Calculations on orthorhombic Hf1 O6 Sr2 Ti1 in Pmm2 with PBEsol yield an electron band mass of 1.50 m₀.

Calculations on orthorhombic PtSi in Pnma (+1.6% [001] uniaxial strain) with PBE yield an atomic volume of 15 Å3/atom. When unstrained PtSi (Pnma) is measured, the volume is 14.79 Å³/atom (diffraction).

With PET-OMat-S (machine-learned potential), we obtain for hexagonal N2 Nb1 Ta1 in P-6m2 a lowest optical phonon frequency at Γ (imaginary shown as negative) of 158.8 1/cm.

Calculations on Ge4SSeTe2 in Pm (-1% biaxial strain in the (010) plane) with HSE06 yield a computed minimum direct band gap of 0.505 eV.

With PBE, we obtain for bcc Hf a DOS within ~0.2 eV of E$_{F}$ of 1.960 states/eV per atom and a ⟨v$_{F}$⟩ of 3.884 10⁵ m/s.

With PET-OMat-S (machine-learned potential), we obtain for orthorhombic O2 V1 in Pbca an atomic volume of 11 Å3/atom. Measurements on O2 V1 (P21/c) find a volume of 9.84 Å³/atom (diffraction).

With PBE, we obtain for L10 NiFe a DOS within ~0.2 eV of E$_{F}$ of 0.637 states/eV per atom, a ⟨v$_{F}$⟩ of 4.648 10⁵ m/s, a spin polarisation near the Fermi level of -49.19 % and a largest on-site spin moment of 2.816 μB. Experiment gives NiFe (alloy, Fm-3m) an ordered moment of 2.6 μB (for Fe, neutron diffuse scattering).

With r²SCAN, we obtain for orthorhombic Ge1 Sn1 in Imm2 a formation enthalpy of 0.1 eV per atom.

With PBEsol, we obtain for GeHfO4 in P63mc (P3m1 order with 100% unlike pairs) a computed electronic band gap of 4.6 eV.

With HSE06, we obtain for trigonal Ge1 Si3 in P3m1 a computed electronic band gap of 0.9 eV.

With r2SCAN+rVV10, we obtain for CuAu-ordered GaAlN2 in P-4m2 a bulk elastic modulus of 206 GPa.

Calculations on monoclinic Bi1 Ge2 S8 Sb3 in Cm with GLLB-SC yield an electron band mass of 0.36 m₀.

Calculations on orthorhombic Al2 Ga1 N3 in C222 ((100) biaxial strain, ε = +1%) with r²SCAN yield an a-axis length of 4.365 angstrom, a unit cell dimension b of 13.37 angstrom, a c-axis length of 4.456 angstrom, a calculated density of 4.231 g/cm3, an average distance from each atom to its closest neighbor of 1.906 angstrom and a distance from nitrogen to the closest atom in its first coordination shell of 1.893 angstrom.

With r²SCAN, we obtain for triclinic Ca1 Fe1 O10 V3 in P-1 a largest on-site spin moment of 3.980 μB.

Calculations on trigonal C6 Si5 Sn1 in P3m1 ((0001) biaxial strain, ε = -0.8%) with PBE yield an a-axis length of 3.151 angstrom, a c-axis length of 15.71 angstrom, a calculated density of 4.072 g/cm3, an average distance from each atom to its closest neighbor of 1.904 angstrom, a distance from silicon to the closest atom in its first coordination shell of 1.853 angstrom and a largest Si–ligand distance in the first coordination shell of 1.925 angstrom.

Calculations on orthorhombic Ta1 W3 in Ama2 with r2SCAN+rVV10 yield a DOS within ~0.2 eV of E$_{F}$ of 0.606 states/eV per atom.

Calculations on cubic Fe in Fm-3m with r²SCAN (remark: doubtful) yield an atomic volume of 10 Å3/atom. In the lab, it shows a volume of 11.58 Å³/atom (diffraction).

Calculations on monoclinic Co4 Si4 Ti1 V2 Zr1 in Pm ((001) biaxial strain, ε = +1%) with r²SCAN yield a DOS within ~0.4 eV of E$_{F}$ of 0.713 states/eV per atom, an energy relative to the unstrained structure of 2.807 meV/atom and an avg. in-plane stress (+ = tension) of 3.465 GPa.

With PBEsol, we obtain for monoclinic Hf1 O4 Ti1 in Cm a formation enthalpy of -3.3 eV per atom. Experimentally, Hf1 O4 Ti1 (orthorhombic alpha-PbO2 type, disordered, Pbcn) has a formation enthalpy of -2034 kJ/mol (powder, 298 K, oxide-melt solution calorimetry with tabulated oxide enthalpies).

With r²SCAN, we obtain for SrBaZr2O6 in P4/mmm a calculated density of 5.739 g/cm3, an average distance from each atom to its closest neighbor of 2.252 angstrom, an a-axis length of 4.176 angstrom, a c-axis length of 8.351 angstrom and an average nearest-neighbor distance at the 12-coordinate Ba site of 2.979 angstrom.

With LDA, we obtain for Mn3Co3Sn2 in Amm2 (-3% biaxial strain in the (001) plane, other dimensions held) a DOS within ~0.2 eV of E$_{F}$ of 1.320 states/eV per atom, a spin polarisation near the Fermi level of -17.01 % and a largest on-site spin moment of 1.884 μB.

With PBE, we obtain for InAl3O6 in Cm an electron band mass of 0.34 m₀.

Calculations on orthorhombic Au1 H1 O1 in Aem2 with PBE+D3 (remark: doubtful: the gap is so narrow that the bands may be inverted) yield a directional harmonic mean hole mass ⟨1/m$_{h}$*⟩⁻¹ of 0.443 m₀.

With revTPSS, we obtain for orthorhombic Si4 Ta1 Ti2 Zr1 in Pmm2 (remark: doubtful) a DOS within ~0.2 eV of E$_{F}$ of 0.550 states/eV per atom.